DFT results

MoAlSi (space group Fdd2), (010) surface; r2SCAN; work function 4.13 eV
CsSi (space group C2/c); an optimally tuned hybrid (PBE-based, with a spin-orbit correction); theoretical excess of the least direct gap over the band gap, by the optimally tuned hybrid 0.02 eV
Zr5Ir3Au7 (space group Imm2); r2SCAN; volume 18.1 Å³ per atom
Li2CaMgAl2N4 (space group P-1), (01-1) surface; r2SCAN; surface energy 1.39 J/m²
ZrCuSiAs-type LaZnAsO, (1 0 2) face; r2SCAN+rVV10; surface energy 0.85 J/m²
CsZnAlF6 (space group Imma); HSE06; theoretical band gap 7.62 eV
CaHgMo2O8 (space group I-4); HSE06; theoretical band gap 3.29 eV
Gd3TiO6 (space group Ia-3); r2SCAN; shear modulus 55 GPa; Young's modulus 148 GPa
Sc3ZrO6 (space group P2_1/m), (1 0 -3) face; r2SCAN (remark: perhaps lowered by a distortion); surface energy 1.36 J/m²
WN2 (space group Pa-3); r2SCAN; energy of formation 0.23 eV per atom
MoPt3 (space group C2/m), elements: metals; r2SCAN; energy of the cheapest swap of two unlike atoms -0.04 eV
Zr3CTe (space group Cmcm); r2SCAN; density 7.28 g/cm³; energy above competing phases -20 meV/atom; cohesive energy 6.29 eV/atom; states at Fermi level 0.29 per eV per atom
BaLaZnFeO5 (space group P4mm); HSE06; largest atomic moment 3.75 μB; magnetisation 0.00 T; lead of parallel spins over the best other order -150 meV per magnetic atom
BiAl5Si2Te4 (space group C2/m), element: Te; r2SCAN+D4; energy of a vacancy of Te in a face 2.51 eV
LaMgSiO4F (space group C2/c); r2SCAN+rVV10; shear modulus 57 GPa
NaSnP (space group R3m); r2SCAN+rVV10; theoretical band gap 0.93 eV [experiment: NaSnP (P63mc): band gap 0.95 eV (powder, diffuse reflectance)]
AgBeAlTe3 (space group P2_1); r2SCAN+rVV10; electron mass in the lightest direction 0.41 mₑ; electron mass in the heaviest direction 0.65 mₑ; electrons' distance to the next band at their edge 0.44 eV; electrons' least distance to the next band, among the states near their edge 0.29 eV; distance from the electrons' edge to the other spin's 0.00 eV; hole mass in the lightest direction 0.37 mₑ
TbCuS2 (space group P21/c); r2SCAN+rVV10; shear modulus 48 GPa; Young's modulus 122 GPa
Mg2V4O9 (space group C2/c); r2SCAN; net moment 0.40 μB per atom
RbScHf3N5 (space group R3m); r2SCAN; energy of formation -1.75 eV per atom
La4Ta2O11 (space group P4_2/n); HSE06; theoretical band gap 5.37 eV
SrLa2O4 (space group Pnma); r2SCAN; energy of formation -3.44 eV per atom
orthorhombic SnSe (space group Pnma); r2SCAN+rVV10; energy of formation -0.48 eV per atom [experiment: formation enthalpy -94.1 kJ/mol (298 K)]
CaMgAl2Si2N6 (space group P2_1); r2SCAN; bulk modulus 187 GPa